DFT results

At the r2SCAN+U level, monoclinic HgFeF3 (space group C2/m, No. 12) shows a volume of 20.7 Å^3/atom.

According to DFT (r2SCAN), cubic LiLaAu2 (space group Fm-3m, No. 225) has a volume of 22.7 Å^3/atom.

According to r2SCANh, LiCaP7 (space group P212121) has a volume of 24.1 Å^3/atom.

At the DFT (r2SCAN) level, TaV6Ge6 (space group P6/mmm) shows a volume of 14.8 Å^3/atom.

At the DFT (PBE) level, tetragonal LiNdAs2 (space group P4/nmm, No. 129) shows a volume of 21.1 Å^3/atom.

According to hybrid DFT (HSE06), orthorhombic MgBeH4 (space group C222_1, No. 20) has a volume of 10.6 Å^3/atom.

Experiment gives SbO2 (Pna21) a volume of 12.81 Å³/atom (diffraction). According to DFT (r2SCAN), orthorhombic SbO2 (space group Pna2_1, No. 33) has a volume of 13.0 Å^3/atom.

According to DFT (r2SCAN), orthorhombic Mn4CoGa (space group Imm2, No. 44) has a volume of 13.5 Å^3/atom.

According to r2SCAN+U, tetragonal Rb2MnICl3 (space group I4mm, No. 107) has a volume of 32.6 Å^3/atom.

At the r2SCAN+rVV10 level, tetragonal La4Th2Sn2C (space group I4/mmm, No. 139) shows a volume of 28.4 Å^3/atom.

At the DFT (r2SCAN) level, LuW (space group Fd-3m) shows a volume of 19.7 Å^3/atom.

At the HSEsol level, tetragonal Na2ZnSiTe4 (space group I-4, No. 82) shows a volume of 32.0 Å^3/atom.

At the DFT (r2SCAN) level, cubic Sc2RuIr (space group Fm-3m, No. 225) shows a volume of 16.4 Å^3/atom.

Experimentally, BiOBr (P4/nmm) has a volume of 20.64 Å³/atom (diffraction). According to r2SCAN+rVV10, matlockite-type BiOBr has a volume of 20.9 Å^3/atom.

Measurements on CsAgCl2 (Cmcm) find a volume of 29.84 Å³/atom (diffraction). At the DFT (r2SCAN) level, CsAgCl2 (space group Pa-3) shows a volume of 38.1 Å^3/atom.

Experimentally, Ba2BiInS5 (Cmc21) has a volume of 27.36 Å³/atom (293 K, diffraction). According to DFT (PBE), Ba2BiInS5 (space group Cmc21) has a volume of 28.1 Å^3/atom.

At the HSE06+D3 level, rhombohedral GdCl2 (space group R3m, No. 160) shows a volume of 25.0 Å^3/atom.

According to DFT (r2SCAN), tetragonal Cs7Fe4As4Br5 (space group P4/mmm, No. 123) has a volume of 31.7 Å^3/atom.

Measurements on GaO(OH) (Pnma) find a volume of 8.22 Å³/atom (293 K, diffraction). According to hybrid DFT (HSE06), β-GaO(OH) (space group Pmn21) has a volume of 7.9 Å^3/atom.

According to DFT (r2SCAN), monoclinic ordered Na0.5Li0.5SbO2 (space group Pc, No. 7) has a volume of 17.4 Å^3/atom.

At the r2SCAN+rVV10 level, tetragonal BaAg2O4 (space group P4_2/mmc, No. 131) shows a volume of 18.1 Å^3/atom.

At the DFT (r2SCAN) level, trigonal LiScZn2Sn2 (space group P3m1, No. 156) (spin-paired calculation) shows a volume of 20.0 Å^3/atom.

At the DFT (r2SCAN) level, LiMg2Sn (space group F-43m) shows a volume of 21.0 Å^3/atom.

According to hybrid DFT (HSE06), monoclinic Sr2LuTaO6 (space group C2/m, No. 12) has a volume of 13.8 Å^3/atom.

At the r2SCAN+rVV10 level, trigonal Bi2GaTe3Cl3 (space group P-3, No. 147) (spin-paired calculation) shows a volume of 30.4 Å^3/atom.

According to DFT-LDA, rhombohedral YbMgO2 (space group R-3m, No. 166) has a volume of 11.1 Å^3/atom.

At the r2SCANh level, trigonal YCuSe2 (space group P3m1, No. 156) shows a volume of 23.2 Å^3/atom.

According to DFT (r2SCAN), rhombohedral LiRhZr2S6 (space group R-3, No. 148) has a volume of 20.7 Å^3/atom.

At the DFT (PBE) level, orthorhombic CeNi5Si3 (space group Cmcm, No. 63) shows a volume of 14.0 Å^3/atom.

At the DFT (r2SCAN) level, orthorhombic W2NiB2 (space group Immm, No. 71) shows a volume of 10.2 Å^3/atom.

At the DFT (PBE) level, LaOsIrB2 (space group Fdd2) shows a volume of 15.5 Å^3/atom.

Experiment gives ZrSiTe (P4/nmm) a volume of 21.66 Å³/atom (295 K, diffraction). At the r2SCAN+rVV10 level, trigonal ZrSiTe (space group P-3m1, No. 164) shows a volume of 23.3 Å^3/atom.